Within r2SCAN+rVV10, Ti$_2$Rh$_2$Co$_3$Ni (Fmmm, No. 69) is found to have a cell volume per atom of 12.0 A^3/atom.
RhBiS (P213) was studied in r2SCAN, where its cell volume per atom equals 19.7 A^3/atom.
Within rVV10, ZrSe$_2$Cl$_2$ (P$\bar{1}$, No. 2) is found to have a cell volume per atom of 25.8 A^3/atom.
Within SevenNet-l3i5 (machine-learned potential), Nb (Fddd, No. 70) is found to have a cell volume per atom of 18.7 A^3/atom. Measurements on Nb (Im-3m) find a volume of 18.07 Å³/atom (diffraction).
Within r2SCAN-L, Zr$_2$N$_2$Te (P6$_3$/mmc, No. 194) (pressure: 5 GPa) is found to have a cell volume per atom of 16.2 A^3/atom.
rock-salt GaN (Fm-3m) (-3% biaxial strain in the (111) plane) was studied in GFN1-xTB (tight binding), where its cell volume per atom equals 10.6 A^3/atom. In the lab, unstrained GaN (P63mc) shows a volume of 11.52 Å³/atom (diffraction).
Within r2SCAN, BaZrF6 (Cmme) (-1.5% biaxial strain in the (001) plane) is found to have a cell volume per atom of 14.9 A^3/atom. Experimentally, unstrained BaZrF6 (Cmme) has a volume of 15.02 Å³/atom (293 K, diffraction).
Within LDA, PbTl$_2$Se$_2$O$_8$ (R$\bar{3}$m, No. 166) is found to have a cell volume per atom of 15.3 A^3/atom.